Computed values

In the lab, ZnS (F-43m) shows a static permittivity of 8.2 (cubic, single crystal, free (constant stress)). Calculations on zinc-blende ZnS with HSE06+D3 yield a static k value of 7.9. Experimentally, LiZnNbO4 (P4322) has a static permittivity of 15.6 (powder, microwave dielectric measurement). With HSE06+D3, we obtain for tetragonal spinel LiZnNbO4 in P4322 a static k value of 15.2. Experiment gives AgCl (Fm-3m) a static permittivity of 11.2 (298 K). Calculations on rock-salt AgCl in Fm-3m with DFT-r2SCAN yield a static k value of 11.0. Experimentally, Mg3B2O6 (Pnnm) has a static permittivity of 7.2 (ceramic, at 16 GHz). With r²SCAN+D3, we obtain for kotoite-type Mg3B2O6 a static k value of 7.0. Measurements on TbPO4 (I41/amd) find a static permittivity of 8.5 (ceramic, microwave frequency). With RPBE, we obtain for xenotime TbPO4 a static k value of 10.0. Experimentally, AlPrO3 (R-3c) has a static permittivity of 25 (approximate). With r²SCAN+D3, we obtain for rhombohedral AlPrO3 in No. 167 a static k value of 22.8. As measured, Ba3MgNb2O9 (P-3m1) has a static permittivity of 32 (perovskite, ceramic, at about 10 GHz). With B3LYP, we obtain for Ba3MgNb2O9 in P-3m1 a static k value of 53.3. When VCuLiO4 (Imma) is measured, the static permittivity is 7.4 (single crystal, along a, 2 K, linear background of quasi-static polarisation loops). Calculations on distorted inverse spinel VCuLiO4 with HSEsol yield a static k value of 12.3. Measurements on ZrBaO3 (Pm-3m) find a static permittivity of 43 (perovskite, 298 K). With r²SCAN+D3, we obtain for cubic perovskite ZrBaO3 a static k value of 51.3. When B4C (R-3m) is measured, the static permittivity is 10 (rhombohedral). With revPBE+D3, we obtain for rhombohedral B4C in No. 166 a static k value of 9.3. Calculations on CdCl2-type CoCl2 with RPBE (remark: it relaxed far from the starting structure) yield a static k value of 6.1. In experiments on Ti2Nd2O7 (P21), the static permittivity is 36.5 ((110) layered perovskite, at microwave frequency). Calculations on layered perovskite Ti2Nd2O7 with PBE0 yield a static k value of 36.0. In experiments on Li2SO4·H2O (P21), the static permittivity is 5.6 (298 K, component eps11). Calculations on monoclinic Li2SO4·H2O in No. 4 with r²SCAN0 yield a static k value of 5.1. Experiment gives BaCuB2O5 (C2) a static permittivity of 7.3 (ceramic, microwave frequency). With B3LYP, we obtain for BaCuB2O5 in C2 a static k value of 8.3. When CdCr2Se4 (Fd-3m) is measured, the static permittivity is 10.28 (spinel, 300 K). Calculations on spinel CdCr2Se4 in Fd-3m with RPBE yield a static k value of 15.2. Calculations on mullite-type Mn2BiO5 with r²SCAN+D3, with HSE06's ε∞ yield a static k value of 25.5. In the lab, Fe5Y3O12 (Ia-3d) shows a static permittivity of 15 (garnet, microwave frequency). Calculations on yttrium iron garnet (Fe5Y3O12) with BLYP yield a static k value of 31.3. Experimentally, Ba3MgSb2O9 (P63/mmc) has a static permittivity of 21.5 (ceramic, at 5.1 GHz). With r²SCAN0, we obtain for Ba3MgSb2O9 in P63/mmc a static k value of 15.8. Measurements on MoLi2O4 (R-3) find a static permittivity of 5.5 (ceramic, microwave frequency, sintered at 540 C). Calculations on phenakite-type MoLi2O4 with r²SCAN+D4 yield a static k value of 5.2. Experimentally, InAs (F-43m) has a static permittivity of 14.5 (zincblende). Calculations on zinc-blende InAs in F-43m with DFT-HSE06 yield a static k value of 15.2. Experimentally, Ga2BaGe2O8 (P21/c) has a static permittivity of 7 (P21/a, ceramic, at ~13 GHz, 98% dense). Calculations on monoclinic Ga2BaGe2O8 in No. 14 with r²SCAN+D4 yield a static k value of 7.1. In the lab, NbBiO4 (Pnna) shows a static permittivity of 42 (with 0.75 wt% of V₂O₅ added, by microwave dielectric measurement, on a polycrystal over 94% dense). Calculations on alpha-NbBiO4 with BLYP yield a static k value of 42.2. Experimentally, BN (F-43m) has a static permittivity of 6.8 (zincblende, 300 K). Calculations on c-BN with DFT-PBEsol yield a static k value of 6.9. In the lab, Fe2MgO4 (Fd-3m) shows a static permittivity of 8.5 (298 K). With PBE0, we obtain for inverse spinel Fe2MgO4 in No. 74 a static k value of 14.4. In experiments on CdSe (P63mc), the static permittivity is 10 (300 K). With r²SCAN+D3, we obtain for wurtzite CdSe a static k value of 9.6. With BLYP, we obtain for BeTe in F-43m a static k value of 8.6. Experiment gives C (Fd-3m) a static permittivity of 5.66 (diamond, 300 K, type IIa). Calculations on cubic C in No. 227 with DFT-PBEsol yield a static k value of 5.9. In the lab, ZnBa2Si2O7 (C2/c) shows a static permittivity of 7.5 (ceramic, at microwave frequency). With PBE+D3, we obtain for monoclinic ZnBa2Si2O7 in No. 15 a static k value of 9.7. With revPBE+D3, we obtain for orthorhombic NiBaF4 in No. 36 a static k value of 12.3. When PbSe (Fm-3m) is measured, the static permittivity is 280 (approximate). Calculations on rock-salt PbSe in No. 225 with DFT-r2SCAN yield a static k value of 412.0. Calculations on rutile-type MnF2 with revPBE yield a static k value of 9.9. When CuGd2BaO5 (Pnma) is measured, the static permittivity is 16 (ceramic, microwave frequency). Calculations on orthorhombic CuGd2BaO5 in No. 62 with HSE06+D3 yield a static k value of 17.9.